## lanthanum titanium niobium oxide LaTiNbO6 in P-31c, trigonal
r²SCAN results
mean atomic volume: 13.5 Å^3/atom

## lead molybdenum fluoride PbMoF6 in P312, trigonal
r²SCAN results
mean atomic volume: 17.0 Å^3/atom

## Mo-Ir-Co compound Mo2Ir3Co3 in Pm, monoclinic, +1.5% uniaxial deformation along [100]
GGA-PBEsol results
mean atomic volume: 12.9 Å^3/atom

## Pd-Au-Sn compound Pd3Au2Sn3 in R-3m, rhombohedral
r²SCAN results
mean atomic volume: 18.8 Å^3/atom

## ordered RhIn0.25Al0.75 in P4/mmm, tetragonal
GGA-PBEsol results
mean atomic volume: 14.0 Å^3/atom

## Ti4MoCu3 in P4/mmm
MACE-MPA-0 (machine-learned potential) results
mean atomic volume: 14.9 Å^3/atom

## Cr-Sn compound CrSn2 in Fddd, orthorhombic
r²SCAN+rVV10 results
mean atomic volume: 18.7 Å^3/atom
expt.: volume 19.68 Å³/atom (diffraction)

## barium lead aluminum sulfide BaPbAl4S8 in P422, tetragonal, biaxially strained by +1.5% in the (100) plane
r²SCAN results
mean atomic volume: 24.9 Å^3/atom

## In7N3Sb2As2 in P1, triclinic, under 0.5 GPa
r²SCAN results
mean atomic volume: 23.2 Å^3/atom

## CGeSi3 in C2/m, monoclinic, under 4 GPa
MACE-MPA-0 (machine-learned potential) results
mean atomic volume: 15.8 Å^3/atom

## Co4PdRu3 in P-6m2
MACE-MPA-0 (machine-learned potential) results
remark: not the ground state
mean atomic volume: 12.6 Å^3/atom

## La-Ru-Co-In compound La2Ru3CoIn4 in P-4m2, tetragonal
PET-OMat-S (machine-learned potential) results
mean atomic volume: 22.6 Å^3/atom

## C11b AlCr2
HSEsol results
mean atomic volume: 11.9 Å^3/atom

## Co-Ti-Al compound Co2Ti3Al3 in P4/mmm, tetragonal
GGA-PBEsol results
mean atomic volume: 13.9 Å^3/atom

## Pb4SnSe5 in R-3m, at 1.5 GPa
GFN1-xTB (tight binding) results
mean atomic volume: 24.8 Å^3/atom

## Ir-Co-Ag compound Ir3Co4Ag in Cm, monoclinic
PET-OMat-S (machine-learned potential) results
mean atomic volume: 13.2 Å^3/atom